VWCr2N4 [P3m1] by DFT-PBEsol -> D_calc 9.520 g/cm3, ⟨dNN⟩ 2.048 Å, unit cell dimension a 2.747 Å, cell length c 21.07 Å, mean V-site bond distance (CN = 6) 2.065 Å
Ti2ZrBa3S9 [P4mm] by DFT-r2SCAN -> D_calc 4.170 g/cm3, ⟨dNN⟩ 2.589 Å, unit cell dimension a 4.895 Å, cell length c 14.75 Å, average distance from the S site to its first coordination shell 2.442 Å
tetracobalt nitride [Pm-3m] by DFT-PBEsol -> D_calc 8.394 g/cm3, ⟨dNN⟩ 1.987 Å, unit cell dimension a 3.669 Å, average distance from the Co site to its first coordination shell 2.341 Å; vs experiment: a = 3.738 Å
face-centered cubic platinum by DFT-PBEsol -> D_calc 21.53 g/cm3, ⟨dNN⟩ 2.771 Å, unit cell dimension a 3.919 Å, mean Pt-site bond distance (CN = 12) 2.771 Å; vs experiment: density 21.5 g/cm³ (cubic, 298 K), a = 3.916 Å (fcc)
Al3Zr3C5 [P6_3/mmc] by DFT-r2SCAN -> D_calc 5.134 g/cm3, ⟨dNN⟩ 2.143 Å, unit cell dimension a 3.348 Å, cell length c 27.63 Å, mean Zr-site bond distance (CN = 6) 2.392 Å; vs experiment: density 5.02 g/cm³ (ceramic), a = 3.347, c = 27.642 Å (powder, X-ray diffraction)
Mg2HgZnO4 [P4/mmm] by DFT-r2SCAN -> D_calc 7.011 g/cm3, ⟨dNN⟩ 2.233 Å, unit cell dimension a 4.480 Å, cell length c 4.466 Å, mean Hg-site bond distance (CN = 6) 2.238 Å
Mg4SSeTe2 [P3m1] by DFT-r2SCAN -> D_calc 3.342 g/cm3, ⟨dNN⟩ 2.597 Å, unit cell dimension a 4.346 Å, cell length c 14.08 Å, mean Mg-site bond distance (CN = 4) 2.660 Å
rock-salt hafnium nitride [Fm-3m], -2.4% biaxial strain in the (001) plane by DFT-PBEsol -> D_calc 14.70 g/cm3, ⟨dNN⟩ 2.191 Å, min. N–1NN distance 2.191 Å, longest N bond length in the first coordination shell 2.264 Å, εzz (z normal to the (001) plane) 0.854 %; vs experiment: unstrained HfN (Fm-3m): density 14 g/cm³
Ba2TiNbSe6 [P-3m1] by DFT-PBEsol -> D_calc 5.851 g/cm3, ⟨dNN⟩ 2.755 Å, unit cell dimension a 7.039 Å, cell length c 5.883 Å, mean Se-site bond distance (CN = 2) 2.573 Å
yttrium oxytungstate [Ccce] by DFT-PBEsol -> D_calc 6.683 g/cm3, ⟨dNN⟩ 1.987 Å, unit cell dimension a 5.412 Å, lattice parameter b 15.50 Å, cell length c 5.424 Å, mean Y-site bond distance (CN = 6) 2.327 Å; vs experiment: Y2WO6 (P21/m): density 6630 kg/m³
rubidium fluoride [Fm-3m] by DFT (LDA) -> D_calc 4.257 g/cm3, ⟨dNN⟩ 2.731 Å, unit cell dimension a 5.462 Å, mean Rb-site bond distance (CN = 6) 2.731 Å; vs experiment: density 3.74 g/cm³ (rock-salt), a = 5.64 Å (cF8)
Ge2TiZrO6 [P4/mmm] by DFT-r2SCAN -> D_calc 4.986 g/cm3, ⟨dNN⟩ 2.123 Å, unit cell dimension a 5.617 Å, cell length c 4.015 Å, mean Ge-site bond distance (CN = 12) 2.819 Å
Zr3TiSe4Te4 [P3m1] by PBE+D3(BJ) -> D_calc 6.280 g/cm3, ⟨dNN⟩ 2.730 Å, unit cell dimension a 3.747 Å, cell length c 24.95 Å, mean Zr-site bond distance (CN = 6) 2.746 Å
SnNiCe [Pnma], started as Pna21 by DFT-PBEsol -> D_calc 8.646 g/cm3, ⟨dNN⟩ 2.667 Å, unit cell dimension a 7.345 Å, lattice parameter b 4.531 Å, cell length c 7.330 Å, minimum nearest-neighbour distance for Sn 2.582 Å; vs experiment: a = 7.54, b = 4.602, c = 7.614 Å (on the paper's own axes)
rock-salt silicon carbide [Fm-3m], +2% biaxial strain in the (001) plane by DFT-PBEsol -> D_calc 3.949 g/cm3, ⟨dNN⟩ 1.989 Å, min. C–1NN distance 1.989 Å, longest C bond length in the first coordination shell 2.059 Å, εzz (z normal to the (001) plane) -1.477 %; vs experiment: unstrained SiC (4H, P63mc): density 3.2 g/cm³
ZrCaC4 [P-1], P-1 order with 50% unlike pairs by DFT-PBEsol -> D_calc 3.921 g/cm3, ⟨dNN⟩ 1.659 Å, unit cell dimension a 3.514 Å, lattice parameter b 3.906 Å, cell length c 6.431 Å
InB2N2P [P3m1] by DFT-r2SCAN -> D_calc 4.864 g/cm3, ⟨dNN⟩ 1.802 Å, unit cell dimension a 3.137 Å, cell length c 7.830 Å, mean In-site bond distance (CN = 4) 2.092 Å
B1 rubidium hydride, -3% biaxial strain in the (001) plane by DFT-PBEsol -> D_calc 2.935 g/cm3, ⟨dNN⟩ 2.865 Å, min. Rb–1NN distance 2.865 Å, longest Rb bond length in the first coordination shell 2.981 Å, εzz (z normal to the (001) plane) 0.948 %; vs experiment: unstrained RbH (cubic, Fm-3m): density 2.6 g/cm³ (298 K)
Si2Ge2SSe7 [Cm] by rev-vdW-DF2 -> D_calc 4.938 g/cm3, ⟨dNN⟩ 2.463 Å, unit cell dimension a 25.15 Å, lattice parameter b 3.512 Å, cell length c 6.166 Å, interaxial angle β in the conventional cell 103.9 °
zirconium diselenide [P2_1/c] by DFT-PBEsol -> D_calc 6.104 g/cm3, ⟨dNN⟩ 2.647 Å, unit cell dimension a 6.273 Å, lattice parameter b 6.668 Å, cell length c 6.548 Å, interaxial angle β in the conventional cell 98.18 °; vs experiment: ZrSe2 (P-3m1): density 5.47 g/cm³
HgCdSnSe3 [P3m1] by DFT-r2SCAN -> D_calc 5.793 g/cm3, ⟨dNN⟩ 2.700 Å, unit cell dimension a 4.347 Å, cell length c 11.71 Å, mean Sn-site bond distance (CN = 4) 2.941 Å
AgCuBr2 [R3m] by DFT-PBEsol -> D_calc 5.484 g/cm3, ⟨dNN⟩ 2.475 Å, unit cell dimension a 4.062 Å, cell length c 21.05 Å, mean Cu-site bond distance (CN = 4) 2.447 Å
VTi2CN2 [C2/m], C2/m order by DFT-PBEsol -> D_calc 5.622 g/cm3, ⟨dNN⟩ 2.060 Å, unit cell dimension a 5.131 Å, lattice parameter b 8.868 Å, cell length c 5.138 Å, interaxial angle β in the conventional cell 109.4 °
normal spinel nickel aluminate, -1.5% uniaxial strain along [110] by DFT-PBEsol -> D_calc 4.485 g/cm3, ⟨dNN⟩ 1.912 Å, min. O–1NN distance 1.905 Å, longest O bond length in the first coordination shell 1.939 Å, average transverse strain 0.523 %; vs experiment: unstrained NiAl2O4 (spinel, Fd-3m): density 4.5 g/cm³ (X-ray density)